DFT results

## orthorhombic Al3CaNiO7 in Cmme
PBE+U results
net spin moment: 0.00 μ_B/atom

## monoclinic Co3Cu4Pt in P2/m, -0.8% (001) biaxial strain
r²SCAN results
net spin moment: 0.73 μ_B/atom

## tetragonal Fe2Pd3PtRe4 in P4mm
r²SCAN results
net spin moment: 0.42 μ_B/atom

## cubic Co2MnSn in Fm-3m, uniaxial [110] strain of +3%
r²SCAN results
net spin moment: 1.31 μ_B/atom
experiment: unstrained Co2MnSn (Fm-3m): saturation moment per atom 1.27 μB (saturation magnetisation)

## trigonal Fe2GeNi3 in P-3m1, under 1.5 GPa pressure
GGA-PBEsol results
net spin moment: 0.96 μ_B/atom

## rhombohedral PrS2Tl in R-3m
PBEsol+SOC results
net spin moment: 0.49 μ_B/atom

## rhombohedral Al4Co2Ru in R3m
r2SCAN+rVV10 results
net spin moment: 0.46 μ_B/atom

## CoPt2Ni8 in C2/m, +1% biaxial strain in the (010) plane
r²SCAN results
net spin moment: 0.77 μ_B/atom

## tetragonal Co7Fe2Mn5 in P4/mmm
HSE results
remark: doubtful: the cell isn't fully relaxed
net spin moment: 2.60 μ_B/atom

## monoclinic Mg4NiO5 in C2/m, UUD spin structure
r²SCAN results
net spin moment: 0.07 μ_B/atom

## La6IrO12 in R-3, +3% biaxial strain in the (0001) plane, other dimensions held
HSE results
net spin moment: 0.16 μ_B/atom

## orthorhombic IrNb2O8Ru in Imm2, +1.5% (001) biaxial strain
r2SCAN+SOC results
net spin moment: 0.08 μ_B/atom

## orthorhombic Al4CuMn3 in Pmmm, -1.2% (001) biaxial strain
r²SCAN results
net spin moment: 0.91 μ_B/atom

## Heusler InMnPd2, +1% (001) biaxial strain
HISS results
net spin moment: 1.18 μ_B/atom

## tetragonal Fe2Nb3Ni in I4/mmm
HSE results
net spin moment: 0.58 μ_B/atom

## Co2PtNi in P4/mmm
SOGGA11 results
net spin moment: 1.16 μ_B/atom

## tetragonal Ag4CoNi2Pt in I4mm
r²SCAN results
net spin moment: 0.38 μ_B/atom

## monoclinic Fe7Ni3 in C2/m
GAM results
net spin moment: 2.11 μ_B/atom
experiment: Fe0.7Ni0.3 (alloy): saturation moment per atom 2.272 μB (2 K, mean moment, mainly bcc with minor fcc before annealing)

## VNbO4 in I-4m2
LDA+U results
net spin moment: 0.33 μ_B/atom

## AlB2-type chromium diboride
GGA-PBEsol results
net spin moment: 0.22 μ_B/atom

## orthorhombic ordered MnS0.25Se0.5Te0.25 in Pmm2, under 2 GPa pressure
GGA-PBEsol results
net spin moment: 2.30 μ_B/atom

## triclinic C6H16CoN10O8 in P-1
r2SCAN+rVV10 results
net spin moment: 0.07 μ_B/atom

## tetragonal FeZn in P4/mmm
MS-PBEl results
net spin moment: 1.19 μ_B/atom

## SrCaFeN2 in C2/m
PBEsol0 results
net spin moment: 0.00 μ_B/atom

## Fe3Pt2PdNi6 in Pmm2
TM results
net spin moment: 1.20 μ_B/atom

## triclinic CuF6Ge in P-1
PBE0-1/3 results
net spin moment: 0.12 μ_B/atom

## tetragonal Al4CoGd2Sn2 in I4/mmm
r²SCAN results
net spin moment: 1.58 μ_B/atom

## rhombohedral CrF6Ni in R-3
GGA-PBEsol results
net spin moment: 0.00 μ_B/atom

## trigonal Al3Co2Ru in P3m1
r²SCAN results
net spin moment: 0.74 μ_B/atom

## monoclinic AuCoNa2O4 in Pm, -1% (100) biaxial strain
HSE results
net spin moment: 0.00 μ_B/atom

## tetragonal Gd2CuO4 (gadolinium cuprate) in I4/mmm, -2.4% strain along the [100] axis, no transverse cell relaxation
GGA-PBEsol results
net spin moment: 2.00 μ_B/atom

## tetragonal CoMoPt6 in P4/mmm
LDA (VWN) results
remark: not the ground state
net spin moment: 0.00 μ_B/atom